Computed values

PBEsol run on VTi₂TaSi₄ (Pmm2), at 8 GPa finished: density of states N(E) averaged over approximately E_F ± 0.2 eV = 0.563 states/eV per atom
LAK run on Ni₃Al (trinickel aluminide) (Fm-3m), at 12 GPa finished: density of states N(E) averaged over approximately E_F ± 0.2 eV = 0.669 states/eV per atom, Fermi-surface average of v_F = 3.166 10⁵ m/s
RPBE run on Zn₃As₂ (trizinc diarsenide) (Pn-3m), at 6 GPa (remark: doubtful: the pseudopotential, basis or grid may have caused an error) finished: density of states N(E) averaged over approximately E_F ± 0.2 eV = 0.115 states/eV per atom
LDA run on WMg (Cmmm) finished: density of states N(E) averaged over approximately E_F ± 0.2 eV = 0.548 states/eV per atom, Fermi-surface average of v_F = 5.121 10⁵ m/s
WC run on GaAs, sheet (remark: doubtful) finished: density of states N(E) averaged over approximately E_F ± 0.2 eV = 0.113 states/eV per atom
PBE run on AuIrMn₃Mo₃ (Pm) finished: density of states N(E) averaged over approximately E_F ± 0.2 eV = 1.061 states/eV per atom
PBE run on InBSbAs (P3m1) finished: density of states N(E) averaged over approximately E_F ± 0.2 eV = 0.058 states/eV per atom
PBE run on InTi₂C MAX phase finished: density of states N(E) averaged over approximately E_F ± 0.2 eV = 0.308 states/eV per atom
r2SCAN+D3(BJ)-ATM+SOC run on ReTaS₂Te₂ (P-6m2) finished: density of states N(E) averaged over approximately E_F ± 0.2 eV = 0.901 states/eV per atom
PBE run on TiPbLiH₆ (F-43m), +2% biaxial strain in the (001) plane, other dimensions held finished: density of states N(E) averaged over approximately E_F ± 0.2 eV = 0.426 states/eV per atom, largest local spin magnetic moment μ_spin = 0.253 μB, strain-induced change in total energy = 2.383 meV/atom, mean in-plane stress σ_∥ (positive = tensile) = 1.529 GPa
r2SCAN run on NbSiC₂ (R3m) finished: density of states N(E) averaged over approximately E_F ± 0.2 eV = 0.430 states/eV per atom, Fermi-surface average of v_F = 3.524 10⁵ m/s
TPSS run on GaInPSb (R3m) finished: density of states N(E) averaged over approximately E_F ± 0.2 eV = 0.143 states/eV per atom
PBEsol run on TiSi (Cmmm) finished: density of states N(E) averaged over approximately E_F ± 0.2 eV = 0.566 states/eV per atom
PBE run on Ga₂InN₂Sb (Imm2) finished: density of states N(E) averaged over approximately E_F ± 0.2 eV = 0.173 states/eV per atom
LDA run on GeC (germanium carbide) (P-6m2) finished: density of states N(E) averaged over approximately E_F ± 0.2 eV = 0.377 states/eV per atom, Fermi-surface average of v_F = 9.913 10⁵ m/s
PBE run on Cd₂PbS₃ (Cmmm), on the lattice of BaCd2S3 finished: density of states N(E) averaged over approximately E_F ± 0.2 eV = 0.084 states/eV per atom
revTPSS run on Ni₂PF (P3m1) finished: density of states N(E) averaged over approximately E_F ± 0.2 eV = 0.622 states/eV per atom, Fermi-surface average of v_F = 1.887 10⁵ m/s
r2SCAN run on CoAl (P-6m2) finished: density of states N(E) averaged over approximately E_F ± 0.2 eV = 0.483 states/eV per atom, Fermi-surface average of v_F = 5.263 10⁵ m/s, spin polarization near E_F = -42.69 %, largest local spin magnetic moment μ_spin = 1.062 μB
r2SCAN run on V₃ZrSi₂Ge₂ (Pm) finished: density of states N(E) averaged over approximately E_F ± 0.2 eV = 0.762 states/eV per atom
PW91 run on PtSi (platinum monosilicide) (P6₃mc) finished: density of states N(E) averaged over approximately E_F ± 0.2 eV = 0.336 states/eV per atom, Fermi-surface average of v_F = 9.104 10⁵ m/s, energy relative to the P213 phase = 50.65 meV/atom
MS2 run on WTaTe₄, 2D sheet, -2% biaxial strain in its plane finished: density of states N(E) averaged over approximately E_F ± 0.2 eV = 0.732 states/eV per atom, strain-induced change in total energy = 10.36 meV/atom, average in-plane stress σ_2D (+ tensile, − compressive) = -2.167 N/m
LAK run on LiInB2C2 (P-3m1) finished: density of states N(E) averaged over approximately E_F ± 0.2 eV = 0.152 states/eV per atom
PBE run on WMnO4 (Cmmm) finished: density of states N(E) averaged over approximately E_F ± 0.2 eV = 0.281 states/eV per atom, spin polarization near E_F = 51.24 %, largest local spin magnetic moment μ_spin = 3.528 μB, G_VRH = 73.45 GPa, Hill Young's modulus E_H = 184.8 GPa [lab value: WMnO4 (P2/c): ordered moment = 4.6 μB (for Mn, at a low temperature, by neutron powder diffraction, on a polycrystal)]
LDA run on L12 Ni₃Ge (remark: doubtful) finished: density of states N(E) averaged over approximately E_F ± 0.2 eV = 0.447 states/eV per atom